Mg7ReO6(O2)5 (P1)
functional: PBE0
remark: the magnetic order is undecided
net moment: 0.04 μB per atom

trigonal Cl7TeZr3 (P-3m1)
functional: r2SCAN+rVV10
remark: the magnetic order is undecided
net moment: 0.27 μB per atom

LuGa(BO3)2 (R-3)
functional: r2SCAN+rVV10
net moment: 0.00 μB per atom

tetragonal AlPt8 (I4/mmm)
functional: r2SCAN
net moment: 0.00 μB per atom

orthorhombic NbO7Tb3 (Cmcm)
functional: r2SCAN
remark: 4f moments left out
net moment: 0.00 μB per atom

monoclinic Ca3GaZn2 (C2/c)
functional: r2SCAN
net moment: 0.00 μB per atom

rhombohedral AlCdSbSe (R3m)
functional: r2SCAN
net moment: 0.00 μB per atom

NbMn2Ni9 (P4/mmm)
functional: r2SCAN
remark: the magnetic order is undecided
net moment: 0.93 μB per atom

hexagonal BaCa2In6O12 (P-6)
functional: HSE06
net moment: 0.00 μB per atom

cubic Cd12S16SnZn3 (I-43m)
functional: r2SCANh
net moment: 0.00 μB per atom

tetragonal CuGa2Ti (P4/mmm)
functional: r2SCAN+rVV10
net moment: 0.00 μB per atom

triclinic Mg9O24V10 (P-1)
functional: r2SCAN+U
net moment: 0.00 μB per atom

Mg3Pd20P6 (Fm-3m)
functional: r2SCAN
net moment: 0.00 μB per atom

tetragonal Cd8Cu16Sn7Te32Ti (I-42m)
functional: r2SCAN+rVV10
net moment: 0.00 μB per atom

rhombohedral CdO48Ti16Zn15 (R3)
functional: r2SCANh
net moment: 0.00 μB per atom

orthorhombic MoNbO4 (Cmmm)
functional: r2SCAN+U+rVV10
net moment: 0.00 μB per atom

Ag16Hg7PdGe8O32 (P1)
functional: r2SCAN
net moment: 0.00 μB per atom

orthorhombic antiperovskite Ca3GeO (Pnma)
functional: HSE06
net moment: 0.00 μB per atom

calcite-type manganese carbonate
functional: r2SCAN+U+rVV10
net moment: 0.00 μB per atom

monoclinic Ag8ClIn8Se8Te7 (C2)
functional: HSEsol
net moment: 0.00 μB per atom

tetragonal Ge2Rh2Tb (I4/mmm)
functional: r2SCAN
remark: 4f moments left out
net moment: 0.00 μB per atom
experiment: saturation moment per atom 1.76 μB (in a saturating field, 1.5 K, extraction magnetometry)

hexagonal Hg4NaRb (P6/mmm)
functional: r2SCAN+rVV10
net moment: 0.00 μB per atom

TiSn3Ge8Te12 (Cm)
functional: r2SCAN+rVV10
net moment: 0.00 μB per atom

rhombohedral Ge2MnO6Zn (R3)
functional: HSE06
net moment: 0.00 μB per atom